DFT results

formula, symmetry, system, method, remark, result, experimental value
ordered Sn0.5Ge0.25Si0.25O2, #10, (001) in-plane biaxial strain of +2.25%, DFT (PBE), -, maximum first-shell bond length around silicon 1.933 Å; strain perpendicular to the (001) plane -2.441 %, -
Be2Br6Zn, #21, -, GLLB-SC, -, theoretical E_gap 5.96 eV, -
ordered WS1.5Se0.5, #156, (0001) in-plane biaxial strain of -2.4%, PBE+D3(BJ), -, lowest zone-center optical phonon frequency (negative if imaginary) 30.40 cm⁻¹; average high-frequency dielectric constant 12.05; polarization-averaged long-wavelength refractive index 3.472, -
Gd2O3, #164, cell parameters taken from La2O3, PBEsol0, "doubtful: the step to a band edge, which was taken from another method's bands, may not hold here", theoretical E_gap 5.52 eV, unstrained Gd2O3 (Ia-3): band gap = 5.6 eV
TiSeTe, -, sheet, DFT (LDA), -, E_vac − E_VBM 5.48 eV, -
AlGaO8Sc2Si, #8, -, DFT (PBEsol), -, cell parameter a 11.48 Å; lattice parameter b 2.922 Å; lattice parameter c 9.663 Å; mass per unit volume 4.216 g/cc; ⟨dNN⟩ 1.865 Å; conventional unit cell angle β 123.6 degrees, -
AsGaIn2N2, #44, -, DFT (PBEsol), -, lowest zone-center optical phonon frequency (negative if imaginary) 86.88 cm⁻¹, -
ordered Zn0.8Hg0.2Te, #44, -, DFT (PBE), -, vt (polycrystal) 1.843 km/s; Debye temperature from elastic wave velocities 195.2 K, -
BiNaO6Zr2, #99, -, revTPSS, doubtful: it includes the strain energy of another functional's geometry, enthalpy of formation -2.57 eV/atom, -
InLiO6P2, #5, -, MACE-MPA-0+D3(BJ) (machine-learned potential), without LO-TO splitting, highest-frequency Γ mode without LO–TO splitting 1001 cm⁻¹, -
BaMn4O8, #87, -, DFT (r2SCAN), -, maximum local spin moment 3.460 μ_B, -
cubic GeSe, -, at a pressure of 3 GPa, MACE-MPA-0 (machine-learned potential), -, average volume per atom 21.7 Å³/atom, GeSe (Pnma) at ambient pressure: volume = 22.91 Å³/atom (diffraction)
ordered Mg0.5Zn0.5O, #156, (0001) in-plane biaxial strain of +2.4%, DFT (PBE), -, average volume per atom 12.5 Å³/atom, -
CoMnS2Te2, #6, -, AM05, -, net magnetization 0.28 μB per atom, -
AgCo3, #47, (001) in-plane biaxial strain of +3%, EAM (force field), -, strain energy 13.37 meV per atom; avg. in-plane stress (+ = tension) 5.577 GPa, -
YIn3N4, Cmmm, +0.75% biaxial strain in the (100) plane, MACE-MPA-0 (machine-learned potential), -, strain energy 1.465 meV per atom; avg. in-plane stress (+ = tension) 2.304 GPa, -
ordered HfW0.5Mo0.5N2, #12, uniaxial strain ε = -1.2% along [010], DFT (r2SCAN), -, maximum first-shell bond length around nitrogen 2.262 Å; mean transverse normal strain 0.298 %, -
ordered Zr0.25Ti0.75N, #12, uniaxial strain ε = -1.5% along [001], DFT (PBE), -, cell parameter a 10.21 Å; lattice parameter b 3.081 Å; lattice parameter c 5.260 Å; mass per unit volume 5.924 g/cc; ⟨dNN⟩ 2.112 Å; shortest bond length from N to its first coordination sphere 2.071 Å, -
thortveitite-type In2O7Si2, -, uniaxial strain ε = -2.4% along [100], DFT (PBEsol), -, cell parameter a 6.474 Å; lattice parameter b 8.728 Å; lattice parameter c 4.770 Å; mass per unit volume 5.018 g/cc; ⟨dNN⟩ 1.723 Å; shortest bond length from Si to its first coordination sphere 1.613 Å, "In2O7Si2 (C2/m): a = 6.626, b = 8.604, c = 4.707 Å (single crystal, 300 K, single-crystal X-ray diffraction, on the paper's own axes); unstrained In2O7Si2 (C2/m): density = 5112 kg/m³, or 5.112 g/cm³"
CN3Nb2W2, #65, -, DFT (PBEsol), -, average volume per atom 10.4 Å³/atom, -
F2Sn, #225, -, DFT (PBEsol), -, enthalpy of formation -2.22 eV/atom, F2Sn (C2/c): formation enthalpy = -648.5 kJ/mol (298.15 K)
Fe2PtNi, P2/m, -, optB88-vdW, -, net magnetization 1.58 μB per atom, -
ordered Hf0.5Ti0.5WMo, #44, -, PET-MAD-S 1.6 (machine-learned potential), without LO-TO splitting, highest-frequency Γ mode without LO–TO splitting 327 cm⁻¹, -
ordered Si0.5Ge0.5, #166, -, HSEsol, -, theoretical E_gap 0.93 eV, "Si0.5Ge0.5 (alloy, amorphous): optical gap = 1.45 eV (film, hydrogenated a-Si,Ge:H, about 50 at.% Ge, glow discharge, Tauc plot)"
V2NbTa2C5, Imm2, -, DFT (PBE), -, D(E) averaged from about 0.2 eV below to about 0.2 eV above EF 0.456 states/eV per atom, -
LiIrAu, Imma, -, PET-OMat-S (machine-learned potential), -, bulk modulus 110 GPa, -
HfTe6VZr, #156, -, DFT (LDA), -, net magnetization 0.13 μB per atom, -
FeMn, #221, -, DFT (LDA), -, mass per unit volume 8.929 g/cc; ⟨dNN⟩ 2.374 Å; cell parameter a 2.741 Å; mean distance d_avg of the 8 nearest atoms from the Mn site 2.374 Å, -
C4Si3Ti, #115, uniaxial strain ε = -1.2% along [001], GFN1-xTB (tight binding), -, average volume per atom 11.3 Å³/atom, -
pyrochlore Lu2Zr2O7, Fd-3m, -, DFT (PBEsol), -, electron band mass 0.55 m₀, -
ordered Hf0.5Zr0.5CO4, #119, -, DFT (PBEsol), -, cell parameter a 6.386 Å; lattice parameter c 5.438 Å; mass per unit volume 6.316 g/cc; ⟨dNN⟩ 1.522 Å; shortest bond length from O to its first coordination sphere 1.398 Å; maximum first-shell bond length around oxygen 1.398 Å, -
SrHfO3, P4mm, -, DFT (PBEsol), without LO-TO splitting, highest-frequency Γ mode without LO–TO splitting 594 cm⁻¹, -